CsCl-type CoAl by PET-OMat-S (machine-learned potential) -> atomic volume 11.6 Å^3/atom
SnInTe3 [P-31m] by optB88-vdW -> atomic volume 35.3 Å^3/atom
PtCaGe [Imm2], external pressure of 1.5 GPa by HSEsol -> atomic volume 19.0 Å^3/atom [measured: PtCaGe (Pnma) at ambient pressure: volume = 19.59 Å³/atom (diffraction)]
NbWSi2 [P4mm] by PET-OMAD-S (machine-learned potential) -> atomic volume 14.6 Å^3/atom
9R-RuBaO3 by SOGGA11 -> atomic volume 14.4 Å^3/atom [measured: volume = 13.78 Å³/atom (diffraction)]
Hg2Li2PSb [R3m], -0.5% [1-100] uniaxial strain by PBEsol -> atomic volume 21.4 Å^3/atom
TlCa2IO6 [R3] by GAM -> atomic volume 16.2 Å^3/atom
PbSnGe2Si8 [P1] by PBEsol -> atomic volume 22.8 Å^3/atom
AuScO2 [R-3m] by SevenNet-0 (machine-learned potential) -> atomic volume 14.3 Å^3/atom
CdMoN2 [P63mc] by HSE06 -> atomic volume 11.7 Å^3/atom
SrZn [R-3m] by r2SCAN -> atomic volume 34.5 Å^3/atom
Cd2Sc3InO8 [R-3m], -2.4% biaxial strain in the (0001) plane by r2SCAN+D3(BJ) -> atomic volume 12.8 Å^3/atom